tetragonal Ta5Mo3 in P4/mmm
functional: EAM (force field)
atomic volume: 17.0 Å³ per atom

InB2As2Sb in Imm2
functional: r2SCAN meta-GGA
atomic volume: 18.8 Å³ per atom

tetragonal ordered Hf0.5Ti0.5N in I4_1/amd
functional: DFT (PBEsol)
atomic volume: 10.5 Å³ per atom

monoclinic ordered PbS0.75Te0.25 in C2/m
functional: DFT-LDA
atomic volume: 27.1 Å³ per atom

W6B3C in Amm2
functional: HSE06 hybrid DFT
atomic volume: 11.3 Å³ per atom

tetragonal LaCu2P2 in I4/mmm
functional: PET-OMat-S (machine-learned potential)
atomic volume: 17.0 Å³ per atom

tetragonal ScTaTiFe3 in I4/mmm
functional: DFT (PBEsol)
atomic volume: 13.5 Å³ per atom

monoclinic SrCu2Sn2 in C2/m, uniaxial [001] strain of +2%
functional: HSE06 hybrid DFT
atomic volume: 22.9 Å³ per atom

Nb2Cr in I4/mcm
functional: MACE-MPA-0 (machine-learned potential)
atomic volume: 16.5 Å³ per atom

tetragonal Rh2Fe3 in I4/mmm
functional: PET-OMat-S (machine-learned potential)
atomic volume: 13.2 Å³ per atom

ReB2-type RuB2
functional: HSE06 hybrid DFT
atomic volume: 8.7 Å³ per atom
lab value: RuB2 (Pmmn): volume = 8.97 Å³/atom (diffraction)

monoclinic AlVO4 in P2/c
functional: r2SCAN meta-GGA
atomic volume: 9.1 Å³ per atom

hexagonal NbCu in P6_3/mmc
functional: DFT (PBEsol)
atomic volume: 16.0 Å³ per atom

TaNiSi in F-43m, at 10 GPa
functional: LAK
atomic volume: 14.6 Å³ per atom

monoclinic BeZn2CdTe4 in Pm
functional: HSE06 hybrid DFT
atomic volume: 28.6 Å³ per atom

tetragonal ordered Ta0.5Nb0.5Ru2Pt in I4/mmm
functional: DFT-LDA
atomic volume: 14.3 Å³ per atom

tetragonal AuAg2In in I-4m2
functional: DFT (PBEsol)
atomic volume: 17.8 Å³ per atom

Mg4SSe2Te in R3m
functional: AM05
atomic volume: 27.1 Å³ per atom

trigonal LiTlS in P3m1
functional: DFT (PBEsol)
atomic volume: 22.8 Å³ per atom

orthorhombic ordered Ba0.5Sr2.5SiO5 in Fmm2
functional: r²SCAN+D3(BJ)
atomic volume: 14.5 Å³ per atom

cubic Ti4IrRh3Sb4 in P-43m
functional: DFT (PBEsol)
atomic volume: 18.7 Å³ per atom

Zn5SSe2Te2 in R3m
functional: r2SCAN meta-GGA
atomic volume: 24.4 Å³ per atom

WZ AlAs
functional: PET-OMAD-S (machine-learned potential)
atomic volume: 22.9 Å³ per atom
lab value: AlAs (F-43m): volume = 22.67 Å³/atom (diffraction)

tetragonal AuAlTe2 in I-42d
functional: r²SCAN+D3(BJ)
atomic volume: 29.5 Å³ per atom

cubic TiNbVW in F-43m
functional: AM05
atomic volume: 15.6 Å³ per atom

Cu4TaNb3O12 in C2
functional: DFT (PBEsol)
atomic volume: 13.8 Å³ per atom

monoclinic ordered BaCaSi0.5Ge0.5S4 in Pm
functional: HSE06 hybrid DFT
atomic volume: 25.4 Å³ per atom

trigonal SrMg2H6 in P-31m, ε_biax = -2.25% in the (11-20) plane
functional: r2SCAN meta-GGA
atomic volume: 12.6 Å³ per atom

trigonal HgAs2O6 in P-31m
functional: DFT-LDA
atomic volume: 11.4 Å³ per atom
lab value: volume = 11.28 Å³/atom (293 K, diffraction)

SrSn2 in Pnma
functional: HSE03
atomic volume: 33.3 Å³ per atom

monoclinic CsK2Au3Br6 in C2/m
functional: DFT (PBEsol)
atomic volume: 47.4 Å³ per atom

SrScRu2Ge2 in P4mm
functional: DFT (PBEsol)
atomic volume: 20.7 Å³ per atom